Within r2SCAN+SOC, CrSn2 [P6222] (-0.75% biaxial strain in the (0001) plane) is found to have an electronic DOS in a window of about ±0.2 eV centered on the Fermi energy of 0.602 states/eV per atom, a largest atomic spin magnetic moment of 3.404 μ_B and a maximum magnitude of the site-projected orbital moment of 0.018 μ_B. B19 TiAu [Pmma, orthorhombic] (at 5 GPa) was studied in GGA-PBEsol, where its electronic DOS in a window of about ±0.2 eV centered on the Fermi energy equals 0.941 states/eV per atom, its mean carrier speed at the Fermi energy equals 3.302 10⁵ m/s, its electron spin polarization in an energy window around E$_{F}$ equals 5.78 % and its largest atomic spin magnetic moment equals 0.381 μ_B. As measured, TiAu (Pmma) has an ordered moment of 0.15 μB (for Ti, at 2 K, by neutron diffraction, on a polycrystal). Within OFR2, 4H hexagonal Ag (+2% uniaxial strain along [11-20]) is found to have an electronic DOS in a window of about ±0.2 eV centered on the Fermi energy of 0.271 states/eV per atom, a mean carrier speed at the Fermi energy of 13.77 10⁵ m/s, an E$_{strained}$ − E$_{unstrained}$ of 0.876 meV per atom and a uniaxial tensile stress (negative in compression) of 1.261 GPa. Ca$_{2}$Ni$_{6}$SnC [R$\bar{3}$m, rhombohedral] was studied in BLYP, where its electronic DOS in a window of about ±0.2 eV centered on the Fermi energy equals 0.538 states/eV per atom. Within GGA-PBEsol, Ti$_{2}$Nb$_{2}$MoNi [P4mm, tetragonal] (+3% biaxial strain in the (110) plane, other dimensions held) is found to have an electronic DOS in a window of about ±0.2 eV centered on the Fermi energy of 1.092 states/eV per atom, an E$_{strained}$ − E$_{unstrained}$ of 29.48 meV per atom and a mean in-plane stress (negative in compression) of 9.573 GPa. Within r2SCAN-L, Ba$_{3}$Al$_{2}$In$_{4}$ [C2/m, monoclinic] (at 3 GPa) is found to have an electronic DOS in a window of about ±0.2 eV centered on the Fermi energy of 0.476 states/eV per atom. In$_{3}$PSb$_{2}$ [P4/mmm, tetragonal] was studied in LAK, where its electronic DOS in a window of about ±0.2 eV centered on the Fermi energy equals 0.488 states/eV per atom. Y$_{2}$Ru$_{3}$Cu [R$\bar{3}$m, rhombohedral] (+3.6% biaxial strain in the (0001) plane, other dimensions held) was studied in GGA-PBEsol, where its electronic DOS in a window of about ±0.2 eV centered on the Fermi energy equals 1.188 states/eV per atom, its E$_{strained}$ − E$_{unstrained}$ equals 50.45 meV per atom and its mean in-plane stress (negative in compression) equals 12.15 GPa. Within TASK, Pt$_{2}$NiCo$_{3}$ [C2/m, monoclinic] is found to have an electronic DOS in a window of about ±0.2 eV centered on the Fermi energy of 1.003 states/eV per atom, an electron spin polarization in an energy window around E$_{F}$ of -73.56 % and a largest atomic spin magnetic moment of 2.091 μ_B. CuSn [I4/mmm, tetragonal] was studied in GGA-PBEsol, where its electronic DOS in a window of about ±0.2 eV centered on the Fermi energy equals 0.351 states/eV per atom and its mean carrier speed at the Fermi energy equals 10.23 10⁵ m/s. TaC$_{2}$ [P6/mmm, hexagonal] (on the lattice of TaB2) was studied in LDA+SOC, where its electronic DOS in a window of about ±0.2 eV centered on the Fermi energy equals 0.487 states/eV per atom and its mean carrier speed at the Fermi energy equals 7.669 10⁵ m/s. BaMn$_{2}$Al$_{2}$ [I4/mmm, tetragonal] was studied in PBEsol+SOC, where its electronic DOS in a window of about ±0.2 eV centered on the Fermi energy equals 1.322 states/eV per atom, its largest atomic spin magnetic moment equals 3.291 μ_B and its maximum magnitude of the site-projected orbital moment equals 0.007 μ_B.